Calculated properties

crystal & symmetry & case & functional & remark & result & measured \\
\hline
Pt$_{3}$NiS$_{4}$ & R3m & - & r²SCAN+rVV10 & - & density of states N(E) averaged over approximately E$_{F}$ ± 0.2 eV 0.542 states/eV per atom & - \\
PtAgCuAl & F-43m & - & PBEsol & - & mean atomic volume 14.5 Å^3/atom & - \\
HfPtSi & Pnma & +2% biaxial strain parallel to (001) & PBEsol & - & d$_{max}$ from Hf to its first coordination shell 3.491 angstrom; strain perpendicular to the (001) plane -1.359 % & - \\
rutile (TiO$_{2}$) & - & - & PBEsol & - & mean atomic volume 10.4 Å^3/atom & volume 10.38 Å³/atom (diffraction) \\
LaRhGe$_{3}$ & I4mm & - & rev-vdW-DF2 & - & E$_{f}$ -0.72 eV per atom & - \\
MgZnO$_{2}$ & P-6m2 & +1.6% strain along [0001], no Poisson relaxation & PBEsol & without LO-TO splitting & ω$_{max}$(Γ) 507 cm⁻¹ & - \\
Pb2SbBr & P3m1 & +1.5% biaxial strain in the (0001) plane, other dimensions held & PBEsol & - & calculated bandgap 0.42 eV & - \\
PdTa$_{2}$S$_{5}$ & - & sheet, at the lattice parameters of PdTa$_{2}$Se$_{5}$ & PBEsol & - & ionization energy 5.58 eV & - \\
MgHo2Fe2 & P4/mbm & - & PBE & - & mean atomic volume 20.7 Å^3/atom & - \\
TiSi & Cmmm & -1.5% biaxial strain parallel to (001) & PBE & - & d$_{max}$ from Si to its first coordination shell 2.824 angstrom; strain perpendicular to the (001) plane 1.254 % & - \\
Sr$_{2}$AlTaO$_{6}$ & P4/mmm & -0.75% biaxial strain parallel to (110) & r²SCAN & doubtful & conduction-band effective mass 0.43 m_0 & - \\
HfZrO$_{4}$ & Pmmn & +3% strain along [010], no Poisson relaxation & PBEsol & - & calculated bandgap 3.84 eV & - \\
GaAl$_{6}$As$_{6}$Sb & R3m & - & PBE & - & a 4.106 angstrom; length of lattice vector c 70.40 angstrom; density 3.891 g cm⁻³; average nearest-neighbour interatomic distance 2.494 angstrom; shortest Al–neighbor distance in the first coordination shell 2.482 angstrom; d$_{max}$ from Al to its first coordination shell 2.596 angstrom & - \\
TaW$_{2}$N$_{3}$ & R32 & - & MACE-MPA-0 (machine-learned potential) & - & mean atomic volume 10.2 Å^3/atom & - \\
PdCoNi$_{6}$ & R-3m & under an applied pressure of 10 GPa & vdW-DF-C09 & - & net magnetization 0.66 μ_B/atom & - \\
SrTiO$_{3}$ & P4mm & - & RPBE & doubtful: it includes the strain energy of another functional's geometry & energy difference ΔE with respect to the Pm-3m phase -3.10 meV per atom & - \\
Co$_{5}$BiO$_{12}$ & C2/m & - & PBE+D3(BJ) & - & mean Bi-site bond distance (CN = 6) 2.148 angstrom & - \\
BaHf$_2$O$_6$Sr & #123 & -0.75% biaxial strain parallel to (001) & HSE06@PBE & - & calculated lowest direct bandgap 5.695 eV & - \\
PbLaTi2O6 & R32 & - & PBEsol & - & density of states N(E) averaged over approximately E$_{F}$ ± 0.2 eV 0.292 states/eV per atom & - \\
Li$_{4}$VCO$_{6}$ & C2 & - & r²SCAN & - & E$_{f}$ -2.18 eV per atom & - \\
In$_{10}$GaSn & C2 & +2.4% biaxial strain parallel to (001) & PBE & - & density of states N(E) averaged over approximately E$_{F}$ ± 0.4 eV 0.501 states/eV per atom; ⟨σ$_{∥}$⟩ (tension positive) 0.239 GPa & - \\
InGa2As3 & Imm2 & +4.5% uniaxial strain along [001] & GFN1-xTB (tight binding) & - & mean atomic volume 24.7 Å^3/atom & - \\
HfVNb$_{2}$N$_{4}$ & P2/m & +0.8% biaxial strain parallel to (100) & r²SCAN & - & density of states N(E) averaged over approximately E$_{F}$ ± 0.2 eV 0.580 states/eV per atom; energy difference ΔE with respect to the unstrained lattice 1.724 meV per atom; ⟨σ$_{∥}$⟩ (tension positive) 3.536 GPa & - \\
Si$_{3}$C$_{2}$Ge & P3m1 & - & r²SCAN & - & mean atomic volume 13.1 Å^3/atom & - \\
Pb$_{2}$TiNbO$_{6}$ & P4/mmm & - & SevenNet-0 (machine-learned potential) & - & E$_{f}$ -2.15 eV per atom & - \\
CoSe & P6$_{3}$/mmc & -3.6% strain along [0001], no Poisson relaxation & PBEsol & - & density of states N(E) averaged over approximately E$_{F}$ ± 0.2 eV 0.854 states/eV per atom; energy difference ΔE with respect to the unstrained lattice 15.67 meV per atom; longitudinal stress in uniaxial tension (+) or compression (−) -10.68 GPa & - \\
Co$_{4}$GeSi$_{3}$ & P2$_{1}$ & +3.6% strain along [010], no Poisson relaxation & PBEsol & - & density of states N(E) averaged over approximately E$_{F}$ ± 0.4 eV 0.583 states/eV per atom; energy difference ΔE with respect to the unstrained lattice 14.28 meV per atom; longitudinal stress in uniaxial tension (+) or compression (−) 10.64 GPa & - \\
SiO$_{2}$ & P6$_{2}$22 & +1% biaxial strain parallel to (0001) & PET-OMat-S (machine-learned potential) & - & mean atomic volume 14.1 Å^3/atom & unstrained SiO2 (P6222): volume 13.23 Å³/atom (diffraction) \\
RbGaCuAs$_{2}$ & P-4m2 & under an applied pressure of 2 GPa & rSCAN & doubtful & density of states N(E) averaged over approximately E$_{F}$ ± 0.2 eV 0.188 states/eV per atom & - \\
In2Al3BN6 & Cm & - & r²SCAN & - & calculated lowest direct bandgap 2.108 eV & - \\
WC-type MoN & - & - & PBEsol & without LO-TO splitting & ω$_{max}$(Γ) 508 cm⁻¹ & - \\
ScInGa$_{2}$O$_{6}$ & R3 & +1.5% biaxial strain in (0001), no Poisson relaxation & PBE0 & - & calculated lowest direct bandgap 5.015 eV & - \\